First-principles data

Calculations on ordered InAs0.5P0.5 [P4/mmm, tetragonal] with MACE-MPA-0 (machine-learned potential) yield an average volume per atom of 22 Å^3/atom.
With PBEsol+DMFT, we obtain for KCdCrBr6 [P312] (+1% biaxial strain in the (0001) plane, other dimensions held) a long-time d-shell moment in the paramagnet (maximum over sites) of 3.166 μB and a max. d-shell μ_inst of 3.334 μB.
Calculations on α-Ti [P63/mmc, hexagonal] with GFN1-xTB (tight binding) yield an average volume per atom of 18 Å^3/atom. Experiment gives Ti (P63/mmc) a volume of 17.64 Å³/atom (diffraction).
With r²SCAN+D3(BJ), we obtain for C4H20Cl6Ir2O6 [P-1, triclinic] a lattice constant a of 7.100 Å, a b-axis lattice constant of 7.384 Å, a lattice parameter c of 8.550 Å, a volumetric mass density of 3.037 g/cm^3, a nearest-neighbor distance averaged over all atoms of 1.288 Å and a minimum distance from H to its nearest neighbors of 0.979 Å. In the lab, C4H20Cl6Ir2O6 (P-1) shows a = 7.144, b = 7.488, c = 8.636 Å (single crystal, 100 K, single-crystal X-ray diffraction, on the paper's own axes).
With DFT-LDA, we obtain for Ca2MgTe3 [Immm] a polycrystalline shear wave velocity of 2.437 km s⁻¹ and a Debye characteristic temperature from elastic data of 263.7 K.
Calculations on Cr2Te2BrI [Pmm2, orthorhombic] (↑↓↑↓ spin stacking of (110) planes) with DFT-LDA yield a magnetic moment of 0.0 μB per atom.
Calculations on NiAuAg4 [P4/mmm] with DFT (PBEsol) yield an average volume per atom of 18 Å^3/atom.
Calculations on Ga2S2Te [I41md, tetragonal] (uniaxially strained by +1% along [100], zero transverse strain) with r2SCAN meta-GGA (remark: doubtful) yield an orientationally averaged effective hole mass (harmonic average) of 1.723 m0.
With HSE06 hybrid DFT, we obtain for SrMgAg2In2 [P-3m1, trigonal] ((0001)-plane biaxial strain: +0.5%) an average volume per atom of 25 Å^3/atom.
With HSE06 hybrid DFT, we obtain for tetragonal CaTiO3 perovskite a lattice constant a of 5.362 Å, a lattice parameter c of 7.754 Å, a volumetric mass density of 4.051 g/cm^3, a nearest-neighbor distance averaged over all atoms of 2.039 Å, a minimum distance from O to its nearest neighbors of 1.939 Å and a longest center-to-vertex distance in the O coordination polyhedron of 1.942 Å. In experiments on it, a = 5.498, c = 7.783 Å (tetragonal I4/mcm, high-temperature phase, above 1498 K transition). In experiments on CaTiO3 (perovskite, orthorhombic Pbnm, Pnma), the density is 4.044 g/cm³ (from unit cell).
Calculations on CrF6 [R-3, rhombohedral] with revTPSS yield a computed lowest direct bandgap of 1.844 eV.
Calculations on HgMg3S3Te [P3m1, trigonal] with HSE06 hybrid DFT (remark: doubtful: it includes the strain energy of another functional's geometry) yield a ΔE_f of -1.0 eV atom⁻¹.
With TASK, we obtain for B3P2As [Pmm2, orthorhombic] an orientationally averaged effective hole mass (harmonic average) of 0.225 m0.
Calculations on ordered Sn0.2Si0.8C [R3m, rhombohedral] with DFT (PBEsol) yield an elastic tensor component C13 of 60.71 GPa, an elastic tensor component C33 of 493.6 GPa, an elastic tensor component C44 of 121.4 GPa, a polycrystalline Poisson's ratio ν (Hill average) of 0.196, a hardness (Vickers, empirical estimate) of 22.75 GPa and a polycrystalline longitudinal sound velocity of 9.696 km s⁻¹.
Calculations on MgHgS2 [C2/c] with DFT (PBEsol) yield an average distance from the S site to its 3 nearest neighbors of 2.476 Å.
With WC, we obtain for Ag2PdO2 [Immm, orthorhombic] a computed VBM–CBM gap of 0.0 eV.